Computed values

With the study of a defect in HSE06 (with r2SCAN's lattice and size correction), we obtain for a Lu_{Sr} center in K4SrU3O12 (space group Im-3m, cubic) a donor ionisation energy EC − ED calculated with HSE06 of 1.32 eV and a depth of the deepest CTL from the closest band edge (HSE06 hybrid functional) of 1.32 eV.

Calculations on the (112) surface plane of Fe2Co5 (space group C2/m, monoclinic) (slab: large) with RPBE yield an O adsorption energy (RPBE) of -0.142 eV.

With r2SCAN+rVV10, we obtain for Ga2BiSe (space group I41/amd, tetragonal) a ΔHf of -0.14 eV atom⁻¹.

Calculations on ErAsTe (space group Pnma, orthorhombic) with r2SCAN+rVV10 (remark: 4f moments left out) yield a net spin moment of 0.00 μB per atom.

With r²SCAN, we obtain for Hf2ZnN (space group Cmcm, orthorhombic) a bulk modulus K of 164 GPa.

Calculations on Fe7Ga (space group I4/mmm, tetragonal) with r²SCAN yield a theoretical density of 8.05 g/cm3, an energy relative to competing phases of 3 meV atom⁻¹, a crystal binding energy relative to isolated atoms of 4.50 eV atom⁻¹ and an electronic DOS g(EF) of 0.53 per eV per atom.

With r²SCAN, we obtain for ZrMo2O8 (space group P-3m1) a ΔHf of -2.53 eV atom⁻¹.

Calculations on the (01-12) surface plane of LaZn2PN4 (space group P3121, trigonal) with r²SCAN yield a surface energy per unit area of 1.79 J/m2.

Calculations on Y4CdS2 (space group Cmcm) with r2SCAN+rVV10 yield a V/N of 24.8 Å^3/atom.

Calculations on epsilon-dititanium nitride (space group P42/mnm, tetragonal) with GGA-PBEsol yield a net spin moment of 0.00 μB per atom.

With r2SCAN+rVV10, we obtain for CdInAsTe (space group R3m, rhombohedral) a ΔHf of -0.40 eV atom⁻¹.

In the lab, HfPt3 (P63/mmc) shows a volume of 15.83 Å³/atom (diffraction). With r²SCAN, we obtain for Cu3Au-type HfPt3 a V/N of 16.1 Å^3/atom.